DFT results

Crystal & Symmetry & Case & Functional & Mean atomic volume [Å^3/atom] & experimental value \\
\hline
In$_3$S$_4$ & I$\bar{4}$3m & - & r2SCAN meta-GGA & 23 & In3S4 (Fd-3m): volume = 22.02 Å³/atom (diffraction) \\
Rh$_2$TaSr & P4/mmm & - & r2SCAN meta-GGA & 19 & - \\
Ti$_2$C (dititanium carbide) & Fd$\bar{3}$m & ISPIN = 1 & r2SCAN meta-GGA & 13 & - \\
CoCu3Ga6 & P3m1 & - & r2SCAN meta-GGA & 14 & - \\
Ru$_{15}$InY$_{16}$O$_{48}$ & P$\bar{1}$ & - & r2SCAN meta-GGA & 12 & - \\
Cd$_2$Rh$_2$B & Cmcm & - & r2SCAN meta-GGA & 14 & - \\
MoScO$_4$ & Pbcn & - & r2SCAN0 & 11 & - \\
Cu$_2$Ge$_3$O$_8$ & C2/m & - & r2SCAN meta-GGA & 10 & - \\